Calculated properties

According to DFT (PBEsol), NbW$_{3}$CN$_{3}$ (P3m1) (in the VW$_{3}$CN$_{3}$ lattice) has a mean nearest-neighbour distance of 2.142 Å and an average distance from the Nb site to its 6 nearest neighbors of 2.200 Å.

At the DFT (PBE) level, K$_{2}$TaSbO$_{6}$ (P4/mmm) shows a Hill shear modulus of 117.0 GPa, a VRH Young's modulus of 283.5 GPa, a C11 of 366.0 GPa, a C12 of 63.86 GPa and a C13 of 62.55 GPa.

At the PET-OMat-S (machine-learned potential) level, TaRuIrCo (Pmmm) (+1.2% [010] uniaxial strain) shows a strain energy per atom of 1.562 meV/atom and an applied uniaxial stress (σ > 0 for tension) of 2.907 GPa.

According to PET-OMat-S (machine-learned potential), MoCrC$_{2}$Se$_{2}$ (P2/m) has an incompressibility of 133 GPa.

At the SevenNet-0 (machine-learned potential) level, MoWO$_{6}$ (P4mm) (ε$_{biax}$ = -2.4% in the (001) plane) (remark: without LO-TO splitting) shows a highest-frequency Γ mode without LO–TO splitting of 1034 1/cm.

At the DFT (r2SCAN) level, Hf2TiMoN4 (P4mm) (at 3 GPa) shows a cell parameter a of 3.115 Å, a c lattice constant of 8.819 Å, a ρ of 10.81 g/cm3, a mean nearest-neighbour distance of 2.111 Å, a smallest first-neighbour distance of hafnium of 2.111 Å and a distance from Hf to its farthest first-shell neighbor of 2.357 Å.

According to DFT (PBEsol), Bi (Pm-3m) (at 10 GPa) has a mean atomic volume of 29.2 Å3/atom. Measurements on Bi (R-3m) at ambient pressure find a volume of 35.38 Å³/atom (diffraction).

At the PBE+U level, Sr4Co3ReO12 (P4/mmm) shows a formation energy of -2.30 eV per atom.